{"formula": "FeCrS3", "sg": "Pnma", "xc": "r²SCAN+rVV10", "magnetic moment [μB per atom]": 0.00}
{"formula": "trigonal NbPb₈Se", "sg": "P3̄m1", "xc": "r2SCAN meta-GGA", "density [g/cm³]": 10.41, "energy above competing phases [meV/atom]": 56, "cohesive energy [eV/atom]": 3.28, "states at Fermi level [per eV per atom]": 0.43}
{"formula": "rhombohedral La2NiMnO6", "sg": "R-3", "xc": "DFT (PBE)", "density [g/cm³]": 6.87, "energy above competing phases [meV/atom]": 3, "cohesive energy [eV/atom]": 6.03}
{"formula": "calcite-type chromium(III) borate", "xc": "r²SCAN+rVV10", "formation energy [eV per atom]": -2.58}
{"formula": "HoLuS3", "sg": "Cmcm", "xc": "r²SCAN+rVV10", "remark": "4f moments left out", "magnetic moment [μB per atom]": 0.00}
{"formula": "U2BN", "sg": "P21/m", "xc": "r2SCAN meta-GGA", "largest atomic moment [μB]": 1.37, "magnetisation [T]": 0.00, "size of the spin polarisation at Fermi level [%]": 0.0, "lead of parallel spins over the best other order [meV per magnetic atom]": -8}
{"formula": "Cs2CrI4Br", "sg": "I4mm", "xc": "r²SCAN+U", "remark": "the magnetic order is undecided", "magnetic moment [μB per atom]": 0.00}
{"formula": "orthorhombic germanium(II) chloride", "sg": "Fdd2", "xc": "rev-vdW-DF2", "magnetic moment [μB per atom]": 0.00}
{"formula": "monoclinic potassium tetrafluoroiodate(III)", "sg": "C2/m", "xc": "PBE0", "formation energy [eV per atom]": -1.93}
{"formula": "triclinic LiCoSi₂O₆", "sg": "P1", "xc": "r²SCAN+U", "volume [Å³ per atom]": 10.0}
{"formula": "cubic Fe₂MoGa", "sg": "Fm3̄m", "xc": "r2SCAN meta-GGA", "formation energy [eV per atom]": -0.01}
{"formula": "tetragonal KLi₂CuSe₂", "sg": "P4/nmm", "xc": "r2SCAN meta-GGA", "formation energy [eV per atom]": -1.05}
{"formula": "CsRa2Br5", "sg": "I4/mcm", "xc": "HSE06 hybrid DFT", "computed least direct gap [eV]": 5.43}
{"formula": "rhombohedral Ti₅Mo₂C₃N₄", "sg": "R3̄m", "xc": "r2SCAN meta-GGA", "magnetic moment [μB per atom]": 0.00}
{"formula": "monoclinic boron orthophosphate", "sg": "P2/c", "xc": "r2SCAN meta-GGA", "density [g/cm³]": 3.01, "energy above competing phases [meV/atom]": 28, "cohesive energy [eV/atom]": 5.91, "experimental value": "BPO4 (I-4): density 2.81 g/cm³"}
{"formula": "monoclinic YCI", "sg": "C2/m", "xc": "DFT (PBE)", "computed band gap [eV]": 0.00, "experimental value": "band gap 0 eV (a metal, no gap)"}
{"formula": "cubic Cs₂LiBiBr₆", "sg": "Fm3̄m", "xc": "HSEsol", "magnetic moment [μB per atom]": 0.00}
{"formula": "monoclinic CeOF₂", "sg": "P2₁/c", "case": "ISPIN = 1", "xc": "r2SCAN meta-GGA", "formation energy [eV per atom]": -3.89}
{"formula": "PrBeSi", "sg": "P63/mmc", "xc": "DFT (PBE)", "density [g/cm³]": 5.03, "energy above competing phases [meV/atom]": -53, "states at Fermi level [per eV per atom]": 0.59}
{"formula": "VCl2", "sg": "P-31c", "case": "transition: Néel", "xc": "r²SCAN+U+rVV10 fit to orders", "Curie-Weiss temperature by the fit to orders [K]": -352, "magnon bandwidth by the fit to orders [meV]": 69, "magnon speed by the fit to orders [km/s]": 20.4, "experimental value": "VCl2 (P-3m1): Curie-Weiss temperature -437 K"}
{"formula": "tetragonal KLiMgTe₂", "sg": "I4̄m2", "xc": "HSEsol", "volume [Å³ per atom]": 30.2}
{"formula": "monoclinic Na₃OsO₄(OH)₂", "sg": "P2₁/m", "xc": "r2SCAN meta-GGA", "spin polarisation of a current along its best direction [%]": 0.0, "largest altermagnetic splitting [eV]": 0.00, "mean altermagnetic splitting [eV]": 0.000}
{"formula": "K3BeF5", "sg": "P-43m", "xc": "HSE06 hybrid DFT", "formation energy [eV per atom]": -3.08}
{"formula": "orthorhombic disilicon dinitride oxide", "sg": "Pnma", "xc": "r2SCAN meta-GGA", "formation energy [eV per atom]": -1.78, "experimental value": "Si2ON2 (Cmc21): formation enthalpy -888 kJ/mol (powder, 298.15 K, Knudsen-cell mass spectrometry)"}
{"formula": "hexagonal KBaTl₄", "sg": "P6̄m2", "xc": "r2SCAN meta-GGA", "formation energy [eV per atom]": -0.32}
{"formula": "AgBS2", "sg": "I-42d", "xc": "r2SCAN meta-GGA", "formation energy [eV per atom]": -0.33}
{"formula": "hexagonal K₂CdSn", "sg": "P6₃/mmc", "xc": "r2SCAN meta-GGA", "volume [Å³ per atom]": 35.9}
{"formula": "PbBiO2Br", "sg": "P4/mmm", "xc": "r²SCAN+rVV10", "bulk modulus [GPa]": 57, "experimental value": "PbBiO2Br (tetragonal Sillen X, I4/mmm): bulk modulus 53 GPa (powder, 300 K, high-pressure synchrotron XRD)"}
{"formula": "PdZrF6", "sg": "R-3", "xc": "r2SCAN meta-GGA", "largest atomic moment [μB]": 1.47, "magnetisation [T]": 0.00, "lead of parallel spins over the best other order [meV per magnetic atom]": -7}
{"formula": "trigonal MnPa₂O₆", "sg": "P3̄m1", "xc": "r²SCAN+U", "density [g/cm³]": 8.84, "energy above competing phases [meV/atom]": 56}
{"formula": "Li2Ba2O3", "sg": "I213", "xc": "HSE06 hybrid DFT", "volume [Å³ per atom]": 18.3}
{"formula": "Lu3Zn2P3S2", "sg": "R-3m", "xc": "r²SCAN+rVV10", "computed band gap [eV]": 0.38}